Task: estimate the SOGGA result for HgZn3S2Se2 (Pm, #6) (uniaxially strained by +3% along [100]).
Answer: mean atomic volume 22 Å^3/atom

Q: What does PET-OMat-S+D3(BJ) (machine-learned potential) give for AsNO (P32, #145)?
A: The mean atomic volume is 13 Å^3/atom.

Task: estimate the AM05 result for Ni5GeGa (P4/mmm, #123).
Answer: mean atomic volume 12 Å^3/atom

Task: estimate the vdW-DF2 result for NbAgAu3 (Cm, #8).
Answer: mean atomic volume 20 Å^3/atom

Task: estimate the DFT (PBEsol) result for RuGa2 (Fddd) (at 9 GPa).
Answer: mean atomic volume 13 Å^3/atom

Q: What does HSE06 hybrid DFT give for MgAg2SnS4 (P-42m, #111) (-2% isotropic strain within the (001) plane)?
A: The mean atomic volume is 24 Å^3/atom.

Task: estimate the r2SCAN+rVV10 result for 2H-WTe2 (uniaxially strained by -0.8% along [0001]).
Answer: mean atomic volume 26 Å^3/atom

Q: What does optB88-vdW give for Li3Tl2Br5 (C2/m, #12) (+1% isotropic strain within the (001) plane)?
A: The mean atomic volume is 28 Å^3/atom.

Q: What does PET-OMAD-S (machine-learned potential) give for CaSnO3 (R-3)?
A: The mean atomic volume is 13 Å^3/atom.
In experiments on it, the volume is 13.29 Å³/atom (diffraction).

Task: estimate the MACE-MPA-0+D3(BJ) (machine-learned potential) result for MgTiO3 (Cmcm, #63).
Answer: mean atomic volume 10 Å^3/atom
As measured, MgTiO3 (R-3) has a volume of 10.25 Å³/atom (diffraction).

Q: What does TPSS give for Hf2GaSb3 (P-4m2)?
A: The mean atomic volume is 22 Å^3/atom.

Q: What does HSE06 hybrid DFT give for Ir5Pt3 (P4/mmm, #123) (under 2.5 GPa)?
A: The mean atomic volume is 14 Å^3/atom.

Task: estimate the MACE-MPA-0 (machine-learned potential) result for Sn4SiGe3 (R3m, #160).
Answer: mean atomic volume 29 Å^3/atom

Task: estimate the r2SCAN meta-GGA result for MgMnPt2 (Pmmm).
Answer: mean atomic volume 15 Å^3/atom

Task: estimate the DFT (PBEsol) result for V2Te (I4/mmm).
Answer: mean atomic volume 15 Å^3/atom

Q: What does r2SCAN meta-GGA give for Rb2TlCO3F (P21/m)?
A: The mean atomic volume is 19 Å^3/atom.